Computed values

Compound	Space group	System	Functional	Remark	Result	measured
Mg3N2	Ia-3	Sn substituting for Mg, 1 in 24	MS-PBEl	doubtful: it includes the strain energy of another functional's geometry	energy of substitution 3.32 eV	-
Co3Pt2Al	P4/mmm, No. 123	-	HSE06	doubtful: it includes the strain energy of another functional's geometry	E_f -0.34 eV atom⁻¹	-
Ta2Sn (110)	I4/mmm, No. 139	10.0 Å film	r²SCAN	-	average distance from each atom to its closest neighbor 2.799 Å; distance between the top and bottom atomic planes of the slab 8.222 Å; shortest interatomic distance 2.738 Å	-
stannite Cu2HgGeS4	I-42m, No. 121	Ge-site P, 1 in 4	mBEEF	doubtful: it includes the strain energy of another functional's geometry	energy of substitution 1.73 eV	-
Sc2TeSe	P-6m2	(11-20) surface, 7.7 Å film	HSE06	-	DOS near EF (about ±0.2 eV) 0.526 states/eV per atom	-
Mg2Cd3HgS6	Cm, No. 8	neutral S-site vacancy (next to 2 Cd, 1 Hg and 1 Mg), 36-atom cell	HSE06	-	calculated max. energy gap near EF 2.683 eV; calculated HOMO-LUMO gap 2.683 eV	-
Ti6PtGe2	P-62m, No. 189	-	r²SCAN	-	cell volume per atom 16.4 Å^3/atom	-
SnZnS2	-	sheet	HSE06	doubtful	E_vac − E_CBM 3.85 eV	-
Nb4Cr4Sn	Imm2	-	r²SCAN	-	DOS near EF (about ±0.4 eV) 0.835 states/eV per atom; energy relative to the composition-weighted average of Nb8Sn and Cr8Sn in their I4/mmm forms 60.59 meV/atom	-
2H-NbS2	-	S-site Cl, 1 in 16	r²SCAN	doubtful: it includes the strain energy of another functional's geometry	energy of substitution -0.95 eV	-
Sc2AsPO6	R3m	-	SOGGA11	-	K0 69 GPa	-
HfTaSe2Te2	P2/m, No. 10	sheet, 3 layers	r²SCAN+D3(BJ)	-	calculated E_gap 0.00 eV	-
Zr2NiAsP (11-20)	P63/mmc, No. 194	7.6 Å film	r²SCAN	-	DOS near EF (about ±0.2 eV) 0.634 states/eV per atom	-
Ti2InN MAX phase	-	In-site Cd, 1 in 8	r²SCAN	-	DOS near EF (about ±0.4 eV) 0.506 states/eV per atom	-
CsKSeF6	P312, No. 149	neutral native K interstitial, 27-atom cell	MS-PBEl	-	total magnetization of the cell 1 Bohr magnetons; maximum local spin moment 0.182 Bohr magnetons	-
V4CuAgGa2	Pm, No. 6	-	r²SCAN+D3(BJ)	-	cell volume per atom 13.7 Å^3/atom	-
Mg2ScNbO6	R3, No. 146	Nb-site Hf, 1 in 4	MACE-MPA-0+D3(BJ) (machine-learned potential)	-	energy of substitution -1.44 eV	-
TiMo (010)	Pmmn, No. 59	4.4 Å film	GGA-PBEsol	-	surface energy γ 2.52 J/m2	-
Ba3NiO4	R-3c	P substituting for O (next to 6 Ba), 1 in 16	r²SCAN+rVV10	-	total magnetization of the cell 9 Bohr magnetons; maximum local spin moment 1.463 Bohr magnetons	-
Rb2SbF5 (001)	Cmcm, No. 63	6.8 Å film	HISS+SOC	-	calculated minimum direct band gap 5.992 eV	-
KLi2F3 (100)	I4/mmm, No. 139	5.6 Å film	HSE06	-	calculated minimum direct band gap 7.715 eV	-
Pd2NiAu	P4/mmm, No. 123	-	GGA-PBEsol	-	DOS near EF (about ±0.4 eV) 1.131 states/eV per atom; maximum local spin moment 0.848 Bohr magnetons	-
BaAlInPo4	I222, No. 23	-	LDA	-	cell volume per atom 36.5 Å^3/atom	-
PdSeO3	C2/m, No. 12	sheet, 3 layers	HSE06	-	E_vac − E_CBM 3.98 eV	-
Mg3CdZn2O6	P-4m2, No. 115	Mg-site Cu (site 2 of 2), 1 in 12	HISS	-	calculated max. energy gap near EF 3.370 eV; calculated HOMO-LUMO gap 3.370 eV; total magnetization of the cell 1 Bohr magnetons; maximum local spin moment 0.814 Bohr magnetons	-
Ta5S8	C2/m, No. 12	-	AM05	-	DOS near EF (about ±0.4 eV) 0.539 states/eV per atom	-
Sr	Im-3m	neutral Sr vacancy, 32-atom cell	r²SCAN	-	DOS near EF (about ±0.4 eV) 1.457 states/eV per atom	-
delafossite ScCuO2	R-3m, No. 166	Sc-site Ta, 1 in 7	vdW-DF-C09	-	calculated max. energy gap near EF 1.945 eV; calculated HOMO-LUMO gap 0.000 eV	undoped ScCuO2 (3-layer polytype, R-3m): optical gap = 3.88 eV (powder, UV-vis absorption spectra)
Y3C2 (11-20)	R-3m, No. 166	5.4 Å film	HSE06	doubtful: it includes the strain energy of another functional's geometry	surface energy γ 1.59 J/m2	-
ScCu3Ga2	P63/mmc	neutral Ga interstitial, 36-atom cell, from the pure elements	PET-OMAD-S (machine-learned potential)	-	energy of formation 1.30 eV	-
Cu2ZnSiS3Se	Cm, No. 8	-	GGA-PBEsol	-	average electron effective mass 0.17 m0	-
WGe2	I4/mmm, No. 139	W-site Sc, 1 in 9	r²SCAN	-	lattice parameter a 3.340 Å; length of lattice vector c 8.249 Å; mean dopant-site bond length (CN = 10) 2.771 Å; relative change in volume per atom 1.817 %	-